Calculated properties

[PW91] ordered Mg0.8Zn0.2O (space group R-3m): conduction-band effective mass = 0.36 m_0
[revPBE] NaCl-type cadmium telluride: density of electronic states g(E) within roughly 0.2 eV on either side of the Fermi level = 0.421 states/eV per atom, Fermi-surface average of vF = 5.376 10⁵ m/s
[vdW-DF-C09] MnNiP2S6 (space group C2), -1.2% biaxial strain in the (001) plane: highest spin magnetic moment among all atomic sites = 4.184 Bohr magnetons
[DFT (LDA)] MoSTe, two-dimensional (2D) nanosheet, +1.5% biaxial strain in its plane (remark: doubtful): EA = 3.71 eV
[DFT-PBEsol] fluorite-type SrCl2 (space group Fm-3m), -1% biaxial strain in the (001) plane: average volume per atom = 27.1 A^3/atom; vs experimental value: unstrained SrCl2 (Fm-3m): volume 28.30 Å³/atom (diffraction)
[vdW-DF-cx] Ag3Cu3Bi2 (space group Pmm2), +3% biaxial strain in the (001) plane: average volume per atom = 18.4 A^3/atom
[PW91] HfNb3O8 (space group P-42m): theoretical Eg = 0.00 eV
[DFT-PBE] fluorite-type lanthanum dihydride, +1.5% uniaxial strain along [001]: lowest q = 0 optical phonon frequency ν_opt (minus sign if imaginary) = 779.4 1/cm
[DFT (r2SCAN)] CuAuSn8 (space group C222): formation energy per atom = 0.08 eV per atom
[DFT-PBE] marcasite-type ruthenium diarsenide (space group Pnnm), at 4 GPa (remark: without LO-TO splitting): ω_max(Γ) = 303 1/cm
[DFT-PBE] Ge2Sb2Se2Te3 (space group Cm), +4.5% biaxial strain in the (001) plane: energy relative to the unstrained structure = 25.00 meV per atom, direction-averaged in-plane stress σip (positive for tension) = 2.562 GPa
[DFT-PBEsol] In3As2Sb (space group P1) (remark: doubtful: it relaxed to a cell whose proportions differ from the given one's by over 8%): formation energy per atom = -0.14 eV per atom
[rev-vdW-DF2] ordered W0.5Mo0.5S0.5Te1.5 (space group Imm2), -2% biaxial strain in the (010) plane: unit cell dimension a = 3.383 Å, unit-cell parameter b = 28.02 Å, lattice parameter c = 5.856 Å, ρ_calc = 8.312 g/cm^3, average nearest-neighbor distance = 2.620 Å, shortest W nearest-neighbour distance = 2.718 Å
[PBE+D3(BJ)] AlB2P2Sb (space group P3m1) (remark: without LO-TO splitting): ω_max(Γ) = 717 1/cm
[DFT-PBEsol] ordered Nb0.5Ta0.5VSi2 (space group Pmmm): formation energy per atom = -0.34 eV per atom
[AM05] Li2PdIn (space group F-43m): density of electronic states g(E) within roughly 0.2 eV on either side of the Fermi level = 0.369 states/eV per atom, Fermi-surface average of vF = 8.872 10⁵ m/s